First-principles data

crystal	space group	case	theory	remark	result	experiment
InGeCrF$_6$	P3, No. 143	lattice parameters set to InSnCrF$_6$ values	DFT-LDA	-	magnetic moment 0.33 μB per atom	-
rock salt LaP	Fm$\bar{3}$m, No. 225	-	PET-OMAD-S (machine-learned potential)	-	shear modulus (Hill average) 19.05 GPa; Young's modulus (Hill average) 52.05 GPa; elastic constant C11 147.8 GPa; elastic constant C12 23.48 GPa; elastic constant C44 6.12 GPa; highest zone-centre vibration of the computed cell 167.1 cm⁻¹	-
Sr$_2$In$_2$O$_2$Te$_3$	C2/m, No. 12	-	HISS	-	calculated band gap 1.41 eV	-
Pb$_2$WO$_5$	C2/c, No. 15	-	BLYP	-	calculated band gap 1.62 eV	band gap 3.4 eV (powder, UV/Vis reflectance edge)
K$_2$MgCl$_2$I$_2$	I4/mmm, No. 139	-	r2SCAN+D4	-	formation energy -2.00 eV per atom	-
W$_2$AlNi	Pmm2, No. 25	-	HSE	-	volume 14.2 Å³ per atom	-
SrMn$_2$P$_2$	Fmmm, No. 69	-	PBEsol+SOC	-	magnetic moment 0.54 μB per atom	-
TiVNi	I4mm, No. 107	-	r2SCAN+rVV10	-	formation energy -0.14 eV per atom	-
Rb$_2$TlTaSe$_4$	I$\bar{4}$2m, No. 121	-	GGA-PBEsol	doubtful	hole mass (harmonic mean over directions) 0.965 m_e	-
ScHfZr2	P4/mmm	-	GGA-PBEsol	-	elastic constant C13 70.69 GPa; elastic constant C33 124.7 GPa; elastic constant C44 53.88 GPa; Drude plasma energy (mean over directions) 5.036 eV; Drude plasma energy (in the basal plane) 5.135 eV; Drude plasma energy (along c) 4.832 eV	-
inverse Heusler Mn$_2$NiSn	-	-	r²SCAN	not the ground state	density of states within about 0.2 eV of the Fermi level 1.074 states/eV per atom; mean Fermi velocity 2.093 10⁵ m/s; spin polarisation near the Fermi level -72.30 %; largest spin moment on one atom 4.040 μB	-
ordered Sr$_{0.5}$Ca$_{0.5}$I$_2$	P2/m, No. 10	under biaxial strain of +1% in the (100) plane	rVV10	-	lowest optical phonon at the zone centre (negative if imaginary) 36.79 cm⁻¹	-
MoGa$_3$	Pm$\bar{3}$m, No. 221	-	r²SCAN	-	magnetic moment 0.38 μB per atom	-
ordered Sr$_{0.5}$Ca$_{0.5}$Sb$_2$	P$\bar{1}$, No. 2	-	PET-OMat-S (machine-learned potential)	-	bulk modulus 30 GPa	-
Si6GeC5	P31m	-	HSE	-	calculated band gap 2.27 eV	-
Sr$_2$PtH$_4$	I4/mmm, No. 139	-	PET-OMAD-S (machine-learned potential)	-	volume 14.1 Å³ per atom	-
IrAl$_6$Si$_2$	P$\bar{6}$2m, No. 189	-	MS-B86bl	-	density of states within about 0.2 eV of the Fermi level 0.197 states/eV per atom	-
Ti$_6$Nb$_3$NiPd$_2$	Cmmm, No. 65	-	PET-OMat-S (machine-learned potential)	-	lowest optical phonon at the zone centre (negative if imaginary) 65.22 cm⁻¹	-
TiCu$_2$Al$_2$	I4/mmm, No. 139	-	rev-vdW-DF2	-	density of states within about 0.2 eV of the Fermi level 0.435 states/eV per atom; spin polarisation near the Fermi level 11.99 %; largest spin moment on one atom 0.614 μB	-
Ga$_3$AlBAs$_5$	R3m, No. 160	-	GGA-PBEsol	-	volume 20.9 Å³ per atom	-
CdHfN$_2$	P3m1, No. 156	-	r2SCAN+rVV10	-	volume 13.5 Å³ per atom	-
SrYPt$_2$Zn$_2$	P$\bar{3}$m1, No. 164	-	DFT-LDA	doubtful	density of states within about 0.2 eV of the Fermi level 0.543 states/eV per atom	-
Y2Co2In	Immm	-	HSE	-	magnetic moment 0.54 μB per atom	-
Ti$_2$Rh$_2$Co$_3$Ni	Fmmm, No. 69	-	HISS	-	calculated band gap 0.00 eV	-
LuAlTa$_2$O$_8$	P2/m, No. 10	-	HSE	-	volume 11.5 Å³ per atom	-
BaCuGe$_3$	I4mm, No. 107	-	TM	-	density of states within about 0.4 eV of the Fermi level 0.236 states/eV per atom	-
ordered TaSi$_{0.75}$Ge$_{0.25}$S	I$\bar{4}$2m, No. 121	-	r2SCAN+rVV10	-	lowest optical phonon at the zone centre (negative if imaginary) 72.56 cm⁻¹	-
Ta3C2	R-3c	-	BLYP	-	formation energy -0.60 eV per atom	-
LaZn$_2$InGe	Imm2, No. 44	-	GGA-PBEsol	without LO-TO splitting	highest zone-center phonon 242 cm⁻¹	-
ZrSnS$_2$Te$_2$	P3m1, No. 156	-0.75% axial strain in the [11$\bar{2}$0] direction	HISS	-	density of states within about 0.2 eV of the Fermi level 0.156 states/eV per atom	-
ordered AlP$_{0.5}$As$_{0.25}$Sb$_{0.25}$	Amm2, No. 38	+1.5% (001) biaxial strain, out-of-plane dimension fixed	PET-OMat-S+D3(BJ) (machine-learned potential)	-	energy relative to the unstrained cell 5.165 meV/atom; mean in-plane stress, positive in tension 2.330 GPa	-
CuCd2InSe4	Cm	-	HISS	-	calculated smallest direct gap 1.189 eV	CuCd2InSe4 (alloy, F-43m): band gap 1.05 eV